First-principles data

cubic Ba$_4$AsTe$_3$ (Pm$\bar{3}$m, #221), on the lattice of Ba4AsSe3 by DFT-PBEsol -> density of states within about 0.2 eV of the Fermi energy 0.520 states/eV per atom, isotropic shear modulus μ (Hill approximation) 18.10 GPa, modulus of elasticity (Hill average) 49.18 GPa, elastic stiffness c11 138.5 GPa, elastic stiffness c12 17.38 GPa, elastic stiffness c44 5.52 GPa
Hf3Pt (Cmcm), on the lattice of Hf3Co by DFT-PBEsol -> density of states within about 0.2 eV of the Fermi energy 1.095 states/eV per atom
trigonal Y$_2$Pt$_4$PbGa (P$\bar{3}$m1, #164) by DFT-PBEsol -> density of states within about 0.2 eV of the Fermi energy 0.558 states/eV per atom
tetragonal SrPt$_2$As (I$\bar{4}$2d, #122) by hybrid DFT (HSE06) -> density of states within about 0.2 eV of the Fermi energy 0.186 states/eV per atom
rhombohedral Y$_2$PtPd$_3$ (R$\bar{3}$m, #166) by rSCAN -> density of states within about 0.2 eV of the Fermi energy 0.480 states/eV per atom
orthorhombic PbSiGe$_2$ (Amm2, #38), +1.6% uniaxial strain along [100], other dimensions held by WC -> density of states within about 0.2 eV of the Fermi energy 0.083 states/eV per atom
hexagonal YNi$_2$Ga (P6$_3$/mmc, #194), -4.5% biaxial strain in the (0001) plane by AM05 -> density of states within about 0.2 eV of the Fermi energy 0.616 states/eV per atom
monoclinic Ta$_2$Pd$_4$Au$_3$ (C2/m, #12) by DFT (r2SCAN) -> density of states within about 0.2 eV of the Fermi energy 0.305 states/eV per atom
cubic NbCoCu$_4$ (F$\bar{4}$3m, #216) by PBEsol+SOC -> density of states within about 0.2 eV of the Fermi energy 0.405 states/eV per atom
Ti3Ag3Pt2 (R-3m) by DFT (r2SCAN) -> density of states within about 0.2 eV of the Fermi energy 1.027 states/eV per atom
Pr2O3 (P-3m1), -1.2% biaxial strain in the (11-20) plane by DFT-PBEsol -> density of states within about 0.2 eV of the Fermi energy 2.230 states/eV per atom, spin polarization near the Fermi level 100 %, maximum atom-resolved spin moment 1.856 μB, strain-induced change in total energy 2.348 meV/atom, average in-plane normal stress (+ tensile, − compressive) -2.157 GPa
YRh2P2 (P4/nmm) by DFT-PBEsol -> density of states within about 0.2 eV of the Fermi energy 0.484 states/eV per atom
Ba2ZnMg (Imm2) by r²SCAN+SOC -> density of states within about 0.2 eV of the Fermi energy 0.951 states/eV per atom, average Fermi velocity 3.608 10⁵ m/s
CuSnBi2 (I-42d) by hybrid DFT (HSE06) -> density of states within about 0.2 eV of the Fermi energy 0.467 states/eV per atom
hexagonal FeZn$_2$Al$_6$ (P$\bar{6}$2m, #189), +0.5% biaxial strain in the (0001) plane by DFT (r2SCAN) -> density of states within about 0.2 eV of the Fermi energy 0.372 states/eV per atom, strain-induced change in total energy 0.509 meV/atom, average in-plane normal stress (+ tensile, − compressive) 1.185 GPa
PdAu3Sn6 (P3m1) by DFT-PBEsol (remark: doubtful: the average over energy may be far from the value at the Fermi level itself, and can even change the other way) -> density of states within about 0.2 eV of the Fermi energy 0.414 states/eV per atom
tetragonal Ni$_4$FeGa$_5$ (P4/mmm, #123) by DFT (r2SCAN) -> density of states within about 0.2 eV of the Fermi energy 0.419 states/eV per atom
hexagonal MnNi$_5$ (P$\bar{6}$2m, #189) by hybrid DFT (HSE06) -> density of states within about 0.2 eV of the Fermi energy 0.365 states/eV per atom, spin polarization near the Fermi level -35.20 %, maximum atom-resolved spin moment 4.036 μB
θ-Al$_2$Cu, -2.25% uniaxial strain along [100] by DFT (LDA) -> density of states within about 0.2 eV of the Fermi energy 0.334 states/eV per atom, strain-induced change in total energy 3.528 meV/atom, longitudinal stress in uniaxial tension (+) or compression (−) -3.398 GPa
tetragonal CoPtNi$_2$Si$_4$ (I4mm, #107) by DFT-PBEsol -> density of states within about 0.2 eV of the Fermi energy 0.342 states/eV per atom
monoclinic Fe$_2$Pd$_5$Ni$_3$ (C2/m, #12) by DFT (r2SCAN) -> density of states within about 0.2 eV of the Fermi energy 0.774 states/eV per atom, spin polarization near the Fermi level -66.49 %, maximum atom-resolved spin moment 3.253 μB
orthorhombic WMoIrCu (Pmm2, #25), -1% uniaxial strain along [010] by vdW-DF2 -> density of states within about 0.2 eV of the Fermi energy 0.676 states/eV per atom, average Fermi velocity 4.221 10⁵ m/s
hexagonal NbRuSi (P$\bar{6}$2m, #189) by DFT-PBEsol -> density of states within about 0.2 eV of the Fermi energy 0.730 states/eV per atom
monoclinic ZrTaSnS$_6$ (Cm, #8), +1% biaxial strain in the (001) plane, other dimensions held by TM -> density of states within about 0.2 eV of the Fermi energy 0.274 states/eV per atom
rhombohedral HfTi$_2$Ta$_2$N$_5$ (R$\bar{3}$m, #166), on the lattice of HfTi2Mo2N5 by DFT-PBEsol (remark: doubtful) -> density of states within about 0.2 eV of the Fermi energy 0.352 states/eV per atom
trigonal AuPbBi (P3m1, #156) by WC -> density of states within about 0.2 eV of the Fermi energy 0.441 states/eV per atom, average Fermi velocity 8.667 10⁵ m/s
cubic NbCoNiAl (F$\bar{4}$3m, #216), -1.5% biaxial strain in the (001) plane by hybrid DFT (HSE06) -> density of states within about 0.2 eV of the Fermi energy 0.332 states/eV per atom, spin polarization near the Fermi level -13.26 %, maximum atom-resolved spin moment 1.660 μB
rhombohedral Ni$_2$CuSn$_4$ (R$\bar{3}$m, #166) by hybrid DFT (HSE06) -> density of states within about 0.2 eV of the Fermi energy 0.268 states/eV per atom
trigonal PdAu$_3$Sb$_6$ (P3m1, #156) by DFT-PBEsol -> density of states within about 0.2 eV of the Fermi energy 0.548 states/eV per atom
trigonal TiMoReTe$_6$ (P3m1, #156) by r²SCAN+rVV10 (remark: doubtful) -> density of states within about 0.2 eV of the Fermi energy 0.364 states/eV per atom
tetragonal Li$_8$Pb (I4/mmm, #139) by DFT (r2SCAN) -> density of states within about 0.2 eV of the Fermi energy 0.355 states/eV per atom, elastic stiffness c11 38.53 GPa, elastic stiffness c12 1.47 GPa, elastic stiffness c13 8.57 GPa, elastic stiffness c33 44.24 GPa, elastic stiffness c44 11.36 GPa
B20-type MnGe, +1.5% uniaxial strain along [001] by hybrid DFT (HSE06) -> density of states within about 0.2 eV of the Fermi energy 0.449 states/eV per atom, spin polarization near the Fermi level -8.72 %, maximum atom-resolved spin moment 3.201 μB; vs expt.: unstrained MnGe (B20 cubic, P213): ordered moment = 1.83 μB (for Mn, 10 K, neutron powder diffraction)